Simulation summary

When MgZn4Te5 (space group I-4m2, #119) is calculated with DFT (PBEsol), the bulk modulus is 47 GPa.
We ran DFT (PBEsol) on MgYPdGa (space group F-43m, #216) and found that its bulk modulus is 84 GPa.
When Rb3Ag2I5 (space group Immm, #71) is calculated with DFT (PBEsol), the bulk modulus is 16 GPa.
We ran DFT (r2SCAN) on Pb2SiGe2 (space group Cm, #8) and found that its bulk modulus is 48 GPa.
When CaPtO3 (space group Cmcm) is calculated with DFT (r2SCAN), the bulk modulus is 170 GPa.
When W2GeC (space group P6_3/mmc, #194) is calculated with DFT (PBEsol), the bulk modulus is 252 GPa.
We ran DFT (r2SCAN) on CdZn6Se7 (space group R3m, #160) and found that its bulk modulus is 63 GPa.
When LaCd3Al2 (space group P6/mmm, #191) is calculated with rev-vdW-DF2, the bulk modulus is 58 GPa.
When TaTiSi (space group Fmmm) is calculated with PET-OMat-S (machine-learned potential), the bulk modulus is 172 GPa.
When AlPb3 (space group Pm-3m, #221) is calculated with PET-OMAD-S (machine-learned potential), the bulk modulus is 43 GPa.
We ran PET-OMat-S (machine-learned potential) on RuIr2Cu (space group P4/mmm, #123) and found that its bulk modulus is 256 GPa.
When NbMoSi2 (space group P3m1, #156) is calculated with PET-OMat-S (machine-learned potential), the bulk modulus is 169 GPa.
When magnesium antimonate (space group C2/m, #12) is calculated with DFT (PBEsol), the bulk modulus is 103 GPa.
When Ca2ZnAl (space group Cmcm, #63) is calculated with DFT (PBEsol), the bulk modulus is 41 GPa.
When MgS (Fm-3m) is measured, the bulk modulus is 78.9 GPa (powder, high-pressure equation of state). When rock-salt magnesium sulfide (space group Fm-3m, #225) is calculated with PET-OMAD-S (machine-learned potential), the bulk modulus is 71 GPa.
When ZrZn2Sb (space group I-4m2, #119) is calculated with MACE-MPA-0 (machine-learned potential), the bulk modulus is 99 GPa.